Calculated properties

formula  space group  case  functional  remark  result  observed
ordered Hg0.8Zn0.2S  I-4m2  ε = +1% along [100], all other strain components zero  r2SCAN meta-GGA  -  ΔE vs. the undeformed cell 0.688 meV atom⁻¹; applied uniaxial stress (σ > 0 for tension) 0.892 GPa  -
TaNb2W3C3  P3m1  -  PET-OMat-S (machine-learned potential)  -  lowest optical phonon frequency at Γ (imaginary shown as negative) 47.56 cm⁻¹  -
RhAl3S6  R-3  -  DFT-LDA  -  bulk modulus 86 GPa  -
CsCl-type RuSi  Pm-3m  -  DFT-LDA  -  average volume per atom 12 Å3/atom  -
In3As2Sb  P3m1  -  r2SCAN meta-GGA  -  average volume per atom 31 Å3/atom  -
LiAuP2  C2/m  -  SevenNet-0 (machine-learned potential)  without LO-TO splitting  top zone-centre optical mode 385 cm⁻¹  -
AuCuInGaSe4  I-4  -  PET-OMat-S (machine-learned potential)  -  bulk modulus 55 GPa  -
YLaSi2  Pmc21  on the lattice of CaLaSi2  r2SCAN meta-GGA  -  λ 0.413; 300 K electron mean free path 3.954 nm  -
Cs4Sn3PbSb4  P3m1  -  GGA-PBEsol  -  average volume per atom 40 Å3/atom  -
IrPd  P-6m2  -  HSE06 hybrid DFT  -  formation enthalpy 0.3 eV atom⁻¹  -
BaSrAg2P2  P-3m1  -  N12  -  VRH shear modulus G 38.62 GPa; VRH-averaged elastic modulus E 95.43 GPa; second-order elastic constant C11 139.2 GPa; second-order elastic constant C12 45.91 GPa; second-order elastic constant C13 30.83 GPa  -
Li2CdSnSe2Te2  C2  -  AM05  -  average volume per atom 29 Å3/atom  -
Ti4Mo4C3N  I4mm  -  GGA-PBEsol  without LO-TO splitting  top zone-centre optical mode 695 cm⁻¹  -
GeSiC  Imm2  +3% [100] uniaxial strain  vdW-DF3-opt2  -  density of states within about 0.2 eV of the Fermi energy 0.035 states/eV per atom; ΔE vs. the undeformed cell 8.794 meV atom⁻¹; applied uniaxial stress (σ > 0 for tension) 6.609 GPa  -
rutile MoO2  P42/mnm  +3.6% shear strain between [110] and [001]  GGA-PBEsol  without LO-TO splitting  top zone-centre optical mode 619 cm⁻¹  MoO2 (monoclinic, P21/c): highest zone-centre phonon = 740 cm⁻¹ (film, Raman spectroscopy)
TaRhGe  F-43m  -  PBEsol0  -  calculated direct gap E_g,dir 2.969 eV  -
BaSr4N2O2  C2/m  -  HSE06 hybrid DFT  -  electron effective mass 0.35 mₑ  -
trigonal Mg3Sb2  -  +1.5% [0001] uniaxial strain  GGA-PBEsol  doubtful  lattice thermal conductivity parallel to c (300 K) 1.769 W m⁻¹ K⁻¹  unstrained Mg3Sb2 (P-3m1): thermal conductivity = 1.4 W/(m K) (300 K)
CuBSe2  C2/m  -  r2SCAN+SOC  -  density of states within about 0.4 eV of the Fermi energy 0.215 states/eV per atom  -
ZrAl2  P6/mmm  -  TM  -  density of states within about 0.2 eV of the Fermi energy 0.385 states/eV per atom; mean magnitude of the group velocity on the Fermi surface 6.399 10⁵ m/s  -
SrNi2Si2  I4/mmm  -  HSE03  -  density of states within about 0.4 eV of the Fermi energy 0.456 states/eV per atom  -
LiAgSe  Cmme  -  GGA-PBEsol  -  static dielectric constant κ 9  -
SiC  P-4m2  -  GGA-PBEsol  -  density of states within about 0.2 eV of the Fermi energy 0.237 states/eV per atom  -
Rb2ZnSnTe4  I-42m  constrained to the Rb2ZnGeTe4 lattice  PBE0  without LO-TO splitting  top zone-centre optical mode 208 cm⁻¹  -
NaH2SI  Pmma  -  GGA-PBEsol  -  formation enthalpy -0.7 eV atom⁻¹  -
Hf2TiInC  P4/mmm  -  rev-vdW-DF2  -  calculated E_gap 0.0 eV  -
CaZrP  P4/nmm  -  r2SCAN+rVV10  -  density of states within about 0.2 eV of the Fermi energy 0.272 states/eV per atom  -
Ag2Al2STeSe2  C2  -  PET-OMAD-S (machine-learned potential)  -  VRH shear modulus G 18.79 GPa; VRH-averaged elastic modulus E 50.78 GPa; max. Γ phonon freq. (computed cell) 402.7 cm⁻¹; ΔH_mix relative to Ag2Al2STe3 (C2) and Ag2Al2SSe3 (C2) 5.038 meV atom⁻¹; Poisson's ratio ν_H in the Hill approximation 0.351; aggregate compressional wave velocity V_P 4.056 km/s  -
CaIrSn  P4/nmm  -  r2SCAN meta-GGA  -  lowest optical phonon frequency at Γ (imaginary shown as negative) 86.32 cm⁻¹  -
ZrRuFeSn  F-43m  -  MACE-MPA-0 (machine-learned potential)  without LO-TO splitting  top zone-centre optical mode 199 cm⁻¹  -
Au2InSn  Pm  -  GGA-PBEsol  without LO-TO splitting  top zone-centre optical mode 142 cm⁻¹  -
Al2Se5  I4/m  biaxially strained by -0.5% in the (001) plane  r2SCAN meta-GGA  -  strain perpendicular to the (001) plane 0.149 %  -